DFT results

Compound  Symmetry  System  Functional  Remark  Highest Γ-point phonon frequency [1/cm]  lab value
orthorhombic MgZnSiO4  #74  -  MACE-MPA-0 (machine-learned potential)  without LO-TO splitting  775  -
wurtzite InSb  P63mc  -  DFT (PBEsol)  without LO-TO splitting  175  InSb (zincblende, F-43m): highest zone-centre phonon = 179.6 cm⁻¹ (300 K, polarized micro-Raman)
rhombohedral Cd2AsBr  #160  -  PBE+D3(BJ)  without LO-TO splitting  208  -
VSSe  -  2D form, +0.5% in-plane biaxial strain  PET-OMat-S (machine-learned potential)  without LO-TO splitting  377  -
galena (lead monosulfide)  -  -  DFT (PBEsol)  without LO-TO splitting  74  highest zone-centre phonon = 65.04 cm⁻¹ (300 K, zone-centre TO phonon)
trigonal ordered Hg0.25Cd0.75S0.75Se0.25  #156  -  Stillinger-Weber (force field)  without LO-TO splitting  374  -
orthorhombic ordered AlSe0.5S0.5  #31  -  DFT (PBE)  without LO-TO splitting  459  -
high-temperature tetragonal niobyl phosphate  -  -  DFT (PBE)  without LO-TO splitting  1126  -